Simulation summary

PBEsol gives ScCu2InO4 in P2/m a ΔHf of -1.79 eV/atom.
AM05 gives hcp cobalt metal a V/N of 10.3 Å³ per atom. When it is measured, the volume is 11.08 Å³/atom (diffraction).
LAK predicts that orthorhombic zinc silicon nitride in #33 (under 5 GPa) (remark: doubtful: it includes the strain energy of another functional's geometry) has a H − H(R3m) of -365.0 meV per atom.
SevenNet-0 (machine-learned potential) gives ilmenite TiFeO3 in R-3 (-1% uniaxial strain along [0001]) a strain energy of 0.400 meV per atom and a uniaxial stress (+ tensile, − compressive) of -1.187 GPa.
HSE06 predicts that dimagnesium silicate in #164 has a theoretical direct gap Eg,dir of 4.566 eV. In the lab, Mg2SiO4 (forsterite, Pnma) shows a band gap of 8.8 eV (298 K, approximate value).
GFN1-xTB (tight binding) gives ordered W₀.₇₅Mo₀.₂₅S₀.₇₅Se₁.₂₅ in #156 (biaxially strained by -3.6% in the (0001) plane) (remark: doubtful) a hole effective mass mh* harmonically averaged over directions of 1.294 m0.
SevenNet-l3i5 (machine-learned potential) predicts that lanthanum monosulphide in #225 (in the LuS lattice) has a VRH shear modulus G of 42.17 GPa, an E_Hill of 117.7 GPa, an elastic stiffness c11 of 461.8 GPa, an elastic stiffness c12 of 51.57 GPa, an elastic stiffness c44 of 1.02 GPa and a Voigt-Reuss-Hill Poisson ratio ν_VRH of 0.396.
PBE predicts that ScCo3P2 in P6/mmm (+1.2% shear strain between [1-100] and [0001]) has a net spin moment of 0.03 μ_B/atom.
r2SCAN predicts that RuWO₅ in #38 (biaxially strained by +0.75% in the (100) plane) has a density of states at the Fermi level of 0.221 states/eV per atom.
PBE gives LaNiGa₂ in #65 (+2.4% [010] uniaxial strain) a density of states N(E) averaged over approximately EF ± 0.2 eV of 0.708 states/eV per atom, a strain energy of 4.309 meV per atom and a uniaxial stress (+ tensile, − compressive) of 3.046 GPa.
PET-OMAD-S (machine-learned potential) gives ZrTaNbN₃ in #44 (biaxially strained by +2.4% in the (001) plane) a V/N of 11.2 Å³ per atom.
PBEsol gives CrB-type ThPt a speed of sound (shear waves, polycrystal) of 1.388 km/s and a Debye temperature from elastic wave velocities of 162.4 K.
HSEsol predicts that Ga₃PAsSb in #8 has a theoretical band gap of 0.86 eV.
LDA predicts that Ba₂H₃NO₆ in #189 (in the Sr₂H₃NO₆ lattice) has a hole effective mass mh* harmonically averaged over directions of 1.073 m0.
MS2 gives rock-salt calcium monotelluride in #225 a theoretical direct gap Eg,dir of 3.001 eV.
r2SCAN gives ordered Sn₀.₇₅Si₁.₂₅GeC in #156 (under 10 GPa) a density of states N(E) averaged over approximately EF ± 0.4 eV of 0.144 states/eV per atom.
PBEsol gives PtPdSi₂ in #26 a theoretical band gap of 0.00 eV.
MACE-MPA-0 (machine-learned potential) predicts that MnFePtPd in Pmmm (remark: not the ground state) has a V/N of 14.4 Å³ per atom.
PBEsol gives Cr2O3 in R-3c a ΔHf of -2.01 eV/atom. Experiment gives it a formation enthalpy of -1139.7 kJ/mol (298 K).
PBE gives ordered Zr₂AlSb₀.₅P₀.₅ in #6 (biaxially strained by +3% in the (001) plane) a density of states N(E) averaged over approximately EF ± 0.2 eV of 0.322 states/eV per atom, a strain energy of 18.37 meV per atom and a ⟨σ∥⟩ (tension positive) of 4.889 GPa.
r2SCAN predicts that a freestanding sheet of Ga₃TeSeS (in-plane strain: +0.75%, biaxial) has an electron band mass of 0.21 m0.
LDA predicts that vanadium(IV) oxide(R) has an elastic stiffness c33 of 456.8 GPa, an elastic stiffness c44 of 141.8 GPa and a Voigt-Reuss-Hill Poisson ratio ν_VRH of 0.306.
PET-OMat-S (machine-learned potential) gives ordered Hf₀.₅Ti₀.₅O₂ in #5 a V/N of 13.0 Å³ per atom.
PBE predicts that ordered In₀.₂Ga₀.₈As₀.₂Sb₀.₈ in #160 (biaxially strained by -0.5% in the (112̄0) plane) has a V/N of 29.8 Å³ per atom.
LDA gives WTiSSe3 in P3m1 (-3% biaxial strain in the (0001) plane) a theoretical band gap of 0.00 eV.
PBEsol predicts that AlCu in #123 (biaxially strained by -1% in the (110) plane) (remark: without LO-TO splitting) has a maximum zone-center phonon frequency (no LO-TO splitting) of 285 cm^-1.
PBE predicts that NiPdCu₂In₂ in #187 has a density of states N(E) averaged over approximately EF ± 0.2 eV of 0.417 states/eV per atom.
PBE predicts that Ni2AuSn in Fm-3m has a lowest optical phonon frequency at Γ (imaginary shown as negative) of 125.2 cm^-1.
SevenNet-l3i5 (machine-learned potential) gives TeMoO₆ in #11 (remark: without LO-TO splitting) a maximum zone-center phonon frequency (no LO-TO splitting) of 940 cm^-1.
PET-OMat-S (machine-learned potential) gives Pb₃Si₃C₂ in #156 a ΔHf of 0.34 eV/atom.
WC gives YNbSi₄ in #139 a density of states N(E) averaged over approximately EF ± 0.2 eV of 0.576 states/eV per atom.
PBEsol+U predicts that Mg₃Sn₂O₅ in #139 has a V/N of 13.8 Å³ per atom.